Computed values

## In7AlP6As2 (Pm, monoclinic)
PBE results
mean atomic volume: 26.6 Å³ per atom

## In7P2As5 (R3m, rhombohedral)
PET-OMat-S (machine-learned potential) results
C44: 23.74 GPa
ν_VRH: 0.272
empirically predicted hardness HV: 4.122 GPa
polycrystalline P-wave velocity: 4.122 km/s
S-wave velocity of the polycrystalline material: 2.308 km/s
ΘD (elastic): 249.8 K

## γ-Si3N4, at 15 gigapascals
HSE06@PBE results
theoretical band gap: 4.95 eV
observed: Si3N4 (Fd-3m) at ambient pressure: band gap = 4.85 eV (powder, soft X-ray emission and absorption)

## LaNi3B2 (P6/mmm)
PBEsol results
mean atomic volume: 11.5 Å³ per atom

## CaCl2 (P4_2/mnm, tetragonal), at 6 gigapascals
WC results
directional harmonic mean hole mass ⟨1/mh*⟩⁻¹: 1.818 m_0

## Fe3CoNi8 (P2/m, monoclinic), ε_biax = +3% in the (010) plane
PBEsol results
theoretical band gap: 0.00 eV

## MgZnGe2O6 (C2/c, monoclinic)
r2SCAN results
volumetric mass density: 4.980 g/cm3
mean distance to the closest neighbouring atom: 1.802 Å
cell length a: 9.689 Å
lattice parameter b: 9.003 Å
unit cell dimension c: 5.176 Å
conventional unit-cell parameter β: 102.2 °

## Sr2AgGaO4 (P4/mmm, tetragonal), [110], [001] shear strain component = +4.5%
HSE06@PBE results
theoretical direct band gap: 3.250 eV